HISS run on CoKO2 (space group P4/nmm) (remark: not the ground state) finished: volume = 14.3 A^3/atom; vs observed: volume 14.36 Å³/atom (diffraction)
PBEsol run on CuRh2 (space group I4/mmm) finished: volume = 12.9 A^3/atom
r2SCAN run on aluminum antimonate (space group I-4) finished: volume = 19.1 A^3/atom
LDA run on SnMg2Cs2Te4 (space group C2/m) finished: volume = 35.9 A^3/atom
HSE06 run on Cu2MgGeTe2Se2 (space group Fmm2) finished: volume = 25.6 A^3/atom
optPBE-vdW run on In6NP4As (space group P3m1) finished: volume = 25.5 A^3/atom
HSE06 run on Bi3Sc6TeSe2 (space group C2/m) finished: volume = 24.2 A^3/atom
HISS run on ZnAgSc2 (space group Cmcm) finished: volume = 19.6 A^3/atom